DFT results

Task: estimate the DFT (LDA) result for rhombohedral Co₂PCl (R3m, No. 160) (at 2 GPa).
Answer: magnetic moment 0.29 μ_B/atom

Q: What does DFT-PBEsol give for orthorhombic In₂GaN₂As (Imm2, No. 44) (remark: without LO-TO splitting)?
A: The maximum zone-center phonon frequency (no LO-TO splitting) is 557 cm⁻¹.

Task: estimate the MS2 result for orthorhombic MgSiO₃ (magnesium metasilicate) (Imm2, No. 44) (started as Imm2).
Answer: average volume per atom 8.6 Å3/atom
Measurements on MgSiO3 (Pbca) find a volume of 10.40 Å³/atom (diffraction).

Q: What does MACE-MPA-0 (machine-learned potential) give for AuBiP2O7 (C2)?
A: The lowest q = 0 optical phonon frequency ν_opt (minus sign if imaginary) is 58.01 cm⁻¹.

Q: What does PET-OMat-S (machine-learned potential) give for NiAg2Cu4 (I4mm) (-4.5% biaxial strain in the (001) plane)?
A: The strain energy per atom is 5.428 meV atom⁻¹ and the mean in-plane normal stress in the tension-positive convention is -1.855 GPa.

Task: estimate the DFT-PBE result for a two-dimensional crystal of WO₂ (tungsten dioxide).
Answer: IP 6.39 eV

Task: estimate the DFT-PBEsol result for cubic KLaHfPbO₆ (F4̄3m, No. 216).
Answer: calculated minimum direct band gap 2.755 eV

Q: What does DFT-PBEsol give for tetragonal Ba₄Zr₃SnO₁₂ (P4/mmm, No. 123) (-2% biaxial strain in the (001) plane)?
A: The perpendicular strain ε_⊥ along the (001) normal is 1.137 %.

Task: estimate the DFT-PBEsol result for monoclinic SiO₂ (silicon dioxide) (C2/c, No. 15) (+1.6% uniaxial strain along [001]) (remark: doubtful).
Answer: harmonic average of the effective mass of holes over crystal directions 2.151 mₑ

Task: estimate the r2SCAN+D4 result for monoclinic InAlS₃ (Cm, No. 8).
Answer: harmonic average of the effective mass of holes over crystal directions 0.768 mₑ

Q: What does GW (G0W0 from LDA) give for HfPtS4 (P2/m) (-2.4% biaxial strain in the (100) plane) (remark: doubtful: the step to a band edge, which was taken from another method's bands, may not hold here)?
A: The calculated minimum direct band gap is 1.512 eV.

Q: What does DFT-r2SCAN give for orthorhombic Ta₂MoRu₃Si₃ (Amm2, No. 38) (on the lattice of Zr2MoRu3Si3) (remark: doubtful: the average over energy may be far from the value at the Fermi level itself, and can even change the other way)?
A: The D(E) averaged from about 0.2 eV below to about 0.2 eV above E_F is 0.655 states/eV per atom.

Task: estimate the DFT-r2SCAN result for triclinic ordered Sn₀.₅Si₀.₂₅Ge₀.₂₅O₂ (P1, No. 1) (+0.8% biaxial strain in the (010) plane).
Answer: average volume per atom 18.3 Å3/atom

Q: What does SevenNet-0 (machine-learned potential) give for trigonal YGe₂SbTe₅ (P3m1, No. 156) (P3m1 order with 30% unlike pairs) (remark: doubtful: it includes the strain energy of another functional's geometry)?
A: The formation energy from the elements is -0.47 eV atom⁻¹.

Task: estimate the SevenNet-l3i5 (machine-learned potential) result for CoAs (Pnma) (+3% biaxial strain in the (001) plane).
Answer: average volume per atom 13.7 Å3/atom
Measurements on unstrained CoAs (Pnma) find a volume of 13.52 Å³/atom (diffraction).

Task: estimate the DFT-PBE result for orthorhombic Sr₂PtO₂S₂ (Imm2, No. 44) (at 6 GPa) (remark: doubtful).
Answer: D(E) averaged from about 0.2 eV below to about 0.2 eV above E_F 0.103 states/eV per atom